Computed values

According to LDA, NiSi2 (I4/mcm) (+1.6% biaxial strain in the (001) plane) has a cell volume per atom of 12.2 Å³ per atom. When unstrained NiSi2 (Fm-3m) is measured, the volume is 13.17 Å³/atom (diffraction).
According to GGA-PBEsol, LiOH (R3m) (-4.5% uniaxial strain along [0001]) (remark: doubtful) has a shortest center-to-vertex distance in the O coordination polyhedron of 0.982 angstrom and a longest O–X distance (X = first-shell neighbor) of 0.982 angstrom.
At the r²SCAN level, trigonal Cd₂HgSeTe₂ (P3m1, No. 156) (+0.75% biaxial strain in the (0001) plane) (remark: doubtful: the gap is so narrow that the bands may be crossed or inverted) shows a computed minimum direct energy gap of 0.100 eV.
At the rigid-ion Morse (force field) level, Sr2ZrTiO6 (P4/mcc) (+3% biaxial strain in the (001) plane, other dimensions held) (remark: doubtful) shows an E(ε) − E(0) of 24.61 meV per atom and an average in-plane normal stress (+ tensile, − compressive) of 9.529 GPa.
At the RPBE level, tetragonal RhNiAl₂ (P4/mmm, No. 123) (at 6 GPa) shows a computed band-gap energy of 0.00 eV.
At the GGA-PBEsol level, rhombohedral Na₂Li₂OSe (R3m, No. 160) (on the lattice of Na2Li2OTe) shows an average electron effective mass of 0.29 m₀.
At the GGA-PBE level, willemite-II Si₃N₄ (I4̄3d, No. 220) (-1% uniaxial strain along [001]) (remark: without LO-TO splitting) shows a highest phonon wavenumber at q = 0 (without LO–TO splitting) of 911 1/cm. Experiment gives unstrained Si3N4 (P63/m) a highest zone-centre phonon of 1047 cm⁻¹ (Raman).
According to RPBE+D3, trigonal Mg₂PBr (P3m1, No. 156) has a cell volume per atom of 23.0 Å³ per atom.
According to GGA-PBE, tetragonal Pb₂F₂ClBr (P4mm, No. 99) (remark: without LO-TO splitting) has a highest phonon wavenumber at q = 0 (without LO–TO splitting) of 267 1/cm.
According to GGA-PBE, rhombohedral ordered In₀.₅Ga₀.₅As₀.₅Sb₀.₅ (R3m, No. 160) has a lowest zone-center optical phonon frequency (negative if imaginary) of 40.10 1/cm.
At the MACE-MPA-0 (machine-learned potential) level, Mg2Sn2HfO8 (C2/m) shows a cell volume per atom of 13.0 Å³ per atom.
According to LDA, orthorhombic SnSi₅ (Imm2, No. 44) (remark: without LO-TO splitting) has a highest phonon wavenumber at q = 0 (without LO–TO splitting) of 507 1/cm.
At the GGA-PBE level, trigonal AlIn₂N₃ (P3̄m1, No. 164) shows a bulk elastic modulus of 184 GPa.
At the PBE+U level, tetragonal CuFe₂F₆ (P4₂/mnm, No. 136) shows a lattice parameter along the a axis of 4.726 angstrom and a c-axis lattice parameter of 9.985 angstrom.
According to PBE0, monoclinic ordered Hf₀.₅Ti₀.₅O₂ (P2₁, No. 4) has a computed band-gap energy of 4.81 eV. In experiments on Hf0.5Ti0.5O2 (orthorhombic, Pbcn), the optical gap is 3.42 eV (film, annealed, indirect allowed transition, XPS Hf:Ti 0.38:0.62, optical absorption).
At the GGA-PBEsol level, rhombohedral InGaCdO₄ (R3m, No. 160) (on the lattice of InGaZnO4) (remark: doubtful) shows an average electronic part of the relative permittivity of 4.718 and a direction-averaged n(0) of 2.172.
According to GGA-PBE, Nb2RuIrO8 (Cmmm) (+1.5% uniaxial strain along [010]) has a cell volume per atom of 11.6 Å³ per atom.
At the GGA-PBEsol level, rhombohedral HfCr₄C₅ (R3̄m, No. 166) shows a density of 8.204 g/cc, a mean NN distance of 2.057 angstrom, a lattice parameter along the a axis of 2.972 angstrom, a c-axis lattice parameter of 35.45 angstrom and an average nearest-neighbor distance at the 6-coordinate Cr site of 2.050 angstrom.
At the rev-vdW-DF2 level, 3R-WS2 (R3m) (at 0.5 GPa) shows a lattice parameter along the a axis of 3.169 angstrom, a c-axis lattice parameter of 18.38 angstrom, a density of 7.730 g/cc, a mean NN distance of 2.415 angstrom and a minimum nearest-neighbour distance for W of 2.415 angstrom. In the lab, WS2 (3R, R3m) at ambient pressure shows a = 3.158, c = 18.49 Å and a density of 7.73 g/cm³.
At the GW (G₀W₀@PBE) level, rhombohedral MgSiN₂ (R3m, No. 160) shows a computed band-gap energy of 3.13 eV. Experiment gives MgSiN2 (Pna21) a band gap of 5.6 eV (X-ray emission and absorption).
At the PET-OMat-S (machine-learned potential) level, rutile SnO₂ (-1% uniaxial strain along [001]) shows an E(ε) − E(0) of 1.132 meV per atom and a σ (uniaxial, tension positive) of -2.904 GPa.
At the LDA level, orthorhombic FeNi₃B₂ (Fmm2, No. 42) (+2% uniaxial strain along [010]) (remark: not the ground state) shows a total magnetic moment per atom of 0.28 μB per atom.
According to PET-MAD-S 1.6 (machine-learned potential), zinc-blende InP (F-43m) (+1.2% shear strain between [110] and [001]) (remark: without LO-TO splitting) has a highest phonon wavenumber at q = 0 (without LO–TO splitting) of 294 1/cm. As measured, unstrained InP (zinc blende, F-43m) has a highest zone-centre phonon of 305 cm⁻¹ (single crystal, 300 K, Raman scattering).
According to GGA-PBEsol, ScGa2AlO6 (R3) (-2.4% uniaxial strain along [0001]) has an avg. transverse strain εT of 0.544 %.